Computed values

With r2SCAN, we obtain for CoCaBaN₂ [#12] (remark: without LO-TO splitting) an ω_max(Γ) of 645 1/cm.

Calculations on cadmium metaphosphate (CdP₂O₆) [#15] with r2SCAN (remark: without LO-TO splitting) yield an ω_max(Γ) of 1331 1/cm.

With r2SCAN, we obtain for Pr₄Na₅Ge₄O₁₆F [#82] (remark: without LO-TO splitting) an ω_max(Γ) of 806 1/cm.

With r2SCAN, we obtain for barium magnesium fluoride (BaMgF₄) [#36] (remark: without LO-TO splitting) an ω_max(Γ) of 515 1/cm.

With r2SCAN, we obtain for Cu₃Er₃Sb₄ [#220] (remark: without LO-TO splitting) an ω_max(Γ) of 214 1/cm.

Calculations on MoN₂F₄ [#2] with r2SCAN+U+rVV10 (remark: without LO-TO splitting) yield an ω_max(Γ) of 2413 1/cm.

With r2SCAN, we obtain for Ba3ZrSn2O9 [P-3m1] (remark: without LO-TO splitting) an ω_max(Γ) of 775 1/cm.

With r2SCAN, we obtain for GaNiDy₃S₇ [#173] (remark: without LO-TO splitting) an ω_max(Γ) of 392 1/cm.

Calculations on barium tetratitanate (BaTi₄O₉) [#59] with r2SCAN (remark: without LO-TO splitting) yield an ω_max(Γ) of 882 1/cm. In the lab, it shows a highest zone-centre phonon of 847 cm⁻¹ (polycrystal, 295 K, Raman).

Calculations on CuPt2F12 [P-1] with r2SCAN+rVV10 (remark: without LO-TO splitting) yield an ω_max(Γ) of 679 1/cm.

Calculations on Ba₃Si₂B₆O₁₆ [#2] with r2SCAN (remark: without LO-TO splitting) yield an ω_max(Γ) of 1385 1/cm.

With r2SCAN+rVV10, we obtain for NaSnHPO₄F [#62] (remark: has imaginary modes; without LO-TO splitting) an ω_max(Γ) of 3445 1/cm.

Calculations on nickel ultraphosphate (NiP₄O₁₁) [#2] with r2SCAN+U (remark: without LO-TO splitting) yield an ω_max(Γ) of 1385 1/cm.

Calculations on CuBe2GaS4 [I-42m] with r2SCAN (remark: without LO-TO splitting) yield an ω_max(Γ) of 558 1/cm.

Calculations on HfBa₂O₄ [#139] with r2SCAN (remark: without LO-TO splitting) yield an ω_max(Γ) of 544 1/cm.

With r2SCAN+rVV10, we obtain for tetragonal BiOCl [P4/nmm] (remark: without LO-TO splitting) an ω_max(Γ) of 487 1/cm.